DFT results

Formula & Symmetry & Theory & Remark & Result & experiment \\
\hline
Fe$_2$AlB$_2$ & P4/mbm, #127 & PBE & - & largest atomic moment 1.37 μB; magnetisation 0.72 T; size of the spin polarisation at Fermi level 16 %; lead of parallel spins over the best other order 60 meV per magnetic atom & Fe2AlB2 (orthorhombic Fe2AlB2 type, Cmmm): saturation moment per atom 0.5 μB (powder, SQUID magnetometry); Fe2AlB2 (Cmmm): ordered moment 1.22 μB (for Fe, 5 K, SQUID saturation magnetization per Fe atom) \\
RbFeTe$_2$ & C2/c, #15 & r2SCAN+rVV10 & - & largest atomic moment 3.33 μB; magnetisation 0.00 T; lead of parallel spins over the best other order -366 meV per magnetic atom & - \\
La$_2$GaMoO$_6$ & P2$_1$/c, #14 & r²SCAN & - & largest atomic moment 1.43 μB; magnetisation 0.00 T; lead of parallel spins over the best other order -176 meV per magnetic atom & - \\
CoThV$_2$O$_8$ & I$\bar{4}$m2, #119 & r2SCAN+U & the magnetic order is undecided & largest atomic moment 2.73 μB; magnetisation 0.22 T; lead of parallel spins over the best other order 0.0 meV per magnetic atom & - \\
NaCo₂S₂ & P3̄m1 & r²SCAN & the magnetic order is undecided & largest atomic moment 1.94 μB; magnetisation 0.00 T; size of the spin polarisation at Fermi level 0.0 %; lead of parallel spins over the best other order -2.1 meV per magnetic atom & - \\
CaMn3Fe3P4 & P-6m2 & PBE & - & largest atomic moment 1.86 μB; magnetisation 0.67 T; size of the spin polarisation at Fermi level 20 %; lead of parallel spins over the best other order 6 meV per magnetic atom & - \\
CrMoCl$_6$ & R3, #146 & PBE & - & largest atomic moment 2.77 μB; magnetisation 0.31 T; lead of parallel spins over the best other order 0.0 meV per magnetic atom & - \\
Ba$_3$FeN$_3$ & P6$_3$/m, #176 & r2SCAN+rVV10 & - & largest atomic moment 1.55 μB; magnetisation 0.00 T; lead of parallel spins over the best other order -55 meV per magnetic atom & - \\
CsNiF$_4$ & I4$_1$/a, #88 & r2SCAN+U & - & largest atomic moment 2.10 μB; magnetisation 0.28 T; lead of parallel spins over the best other order 0.0 meV per magnetic atom & - \\
FeOsO$_4$ & P2$_1$/c, #14 & r2SCAN+U & - & largest atomic moment 3.93 μB; magnetisation 0.00 T; lead of parallel spins over the best other order -70 meV per magnetic atom & - \\
Rb$_2$CrCl$_6$ & Fm$\bar{3}$m, #225 & r2SCAN+U+rVV10 & - & largest atomic moment 2.05 μB; magnetisation 0.10 T; lead of parallel spins over the best other order 2 meV per magnetic atom & - \\
TiOBr & Pmmn, #59 & r2SCAN+rVV10 & - & largest atomic moment 0.65 μB; magnetisation 0.00 T; lead of parallel spins over the best other order -14 meV per magnetic atom & - \\
TiCu$_2$ & I4/mmm, #139 & r²SCAN & - & largest atomic moment 0.51 μB; magnetisation 0.00 T; size of the spin polarisation at Fermi level 0.0 %; lead of parallel spins over the best other order -13 meV per magnetic atom & - \\
VAsO$_4$ & Cmmm, #65 & r2SCAN+U & - & largest atomic moment 1.44 μB; magnetisation 0.00 T; lead of parallel spins over the best other order -118 meV per magnetic atom & - \\
CaFe4S2 & P42/mnm & r²SCAN & - & largest atomic moment 2.77 μB; magnetisation 1.25 T; size of the spin polarisation at Fermi level 72 %; lead of parallel spins over the best other order 44 meV per magnetic atom & - \\
CrVO$_3$(OH) & Pm, #6 & r2SCAN+U+rVV10 & - & largest atomic moment 2.39 μB; magnetisation 0.76 T; lead of parallel spins over the best other order 17 meV per magnetic atom & - \\